DFT results

Task: estimate the HSE result for CaCo2SbSi (No. 107) (biaxially strained by +2.4% in the (001) plane, cell otherwise fixed).
Answer: electronic DOS in a window of about ±0.2 eV centered on the Fermi energy 0.232 states/eV per atom, strain energy 15.56 meV/atom and mean in-plane stress σ∥ (positive = tensile) 5.819 GPa

Q: What does HSE06+D3(BJ) give for TiSnPtSe6 (P3m1) (+2.4% biaxial strain in the (0001) plane)?
A: The electronic DOS in a window of about ±0.2 eV centered on the Fermi energy is 0.114 states/eV per atom, the strain energy is 12.13 meV/atom and the mean in-plane stress σ∥ (positive = tensile) is 3.614 GPa.

Q: What does HSE give for ordered Sr0.8Ba0.2O (No. 139)?
A: The theoretical energy band gap is 3.65 eV.

Q: What does PET-OMAD-S (machine-learned potential) give for PdSeTe (No. 156)?
A: The volume per atom is 21.3 Å³ per atom.

Task: estimate the LDA result for BaMgCu (P4/nmm).
Answer: electronic DOS in a window of about ±0.2 eV centered on the Fermi energy 0.773 states/eV per atom

Q: What does MS-B86bl give for Cd3S2Se (Immm) (at 0.5 GPa)?
A: The volume per atom is 21.4 Å³ per atom.

Task: estimate the SevenNet-l3i5 (machine-learned potential) result for Zr4RuPd (P4/mmm) (remark: doubtful: it relaxed to a cell whose proportions differ from the given one's by over 8%).
Answer: elastic constant C44 25.83 GPa, polycrystalline Poisson's ratio ν (Hill average) 0.403, polycrystalline longitudinal sound velocity 4.129 km s⁻¹, polycrystalline transverse sound velocity 1.667 km s⁻¹ and Debye temperature derived from elastic moduli 205.9 K

Task: estimate the PBEsol+DMFT result for MoSi6Ta2 (No. 21).
Answer: maximum long-time d-shell magnetic moment in the paramagnetic phase 0.069 μ_B, largest instantaneous d-electron local moment 1.707 μ_B and mass enhancement factor 1.025

Task: estimate the HISS result for wurtzite boron monophosphide ([0001] axis strained uniaxially by -2.4%).
Answer: theoretical direct band gap 3.907 eV
As measured, BP (F-43m) has a smallest direct gap of 4.25 eV (film, photo- and electroreflectance).

Task: estimate the MACE-MPA-0 (machine-learned potential) result for ZrWV2 (Fm-3m).
Answer: elastic constant C11 263.6 GPa, elastic constant C12 127.4 GPa and elastic constant C44 -0.58 GPa

Q: What does DD-RSH-CAM give for Al6AsP5 (No. 21) (at p = 3 GPa)?
A: The theoretical direct band gap is 2.244 eV.

Task: estimate the HSE result for LaNiP (No. 109).
Answer: bulk modulus B0 114 GPa

Q: What does r²SCAN give for BiK4SbZn (No. 160) (remark: doubtful)?
A: The directionally averaged hole effective mass (harmonic mean) is 1.585 m₀.

Q: What does HSE give for CrB-type tantalum monoboride (shear strain of +1.5% between the [100] and [010] directions) (remark: without LO-TO splitting)?
A: The top zone-centre optical mode is 603 cm-1.

Task: estimate the B1WC result for arsenic(III) selenide (No. 164) (biaxially strained by +2.4% in the (0001) plane).
Answer: theoretical energy band gap 0.82 eV
As measured, unstrained As2Se3 (amorphous) has an optical gap of 1.76 eV (Tauc plot).

Q: What does GGA-PBEsol give for ordered Cd0.75Zn0.25Te (No. 156)?
A: The volume per atom is 32.6 Å³ per atom.

Task: estimate the SevenNet-0 (machine-learned potential) result for ordered Al0.8Ga0.2N (No. 71).
Answer: volume per atom 8.5 Å³ per atom

Task: estimate the GGA-PBEsol result for CdNi2Sr (No. 166) (remark: doubtful).
Answer: ⟨vF⟩ 4.753 10⁵ m/s

Task: estimate the r²SCAN result for AgCuSb (No. 216) (biaxially strained by -4.5% in the (001) plane).
Answer: theoretical energy band gap 0.00 eV

Q: What does GGA-PBEsol give for Cr2Mn (No. 63) (remark: without LO-TO splitting)?
A: The top zone-centre optical mode is 336 cm-1.

Q: What does HSE give for NaP3 (No. 140)?
A: The theoretical direct band gap is 1.269 eV.

Task: estimate the r²SCAN result for AgGa2AsSe2 (I-4m2) (remark: without LO-TO splitting).
Answer: top zone-centre optical mode 273 cm-1

Task: estimate the GGA-PBEsol result for LuScZnIn (I4/mmm) (-3% biaxial strain in the (110) plane).
Answer: theoretical energy band gap 0.00 eV

Q: What does GGA-PBEsol give for CGaY2 (No. 166)?
A: The Debye temperature derived from elastic moduli is 315.5 K.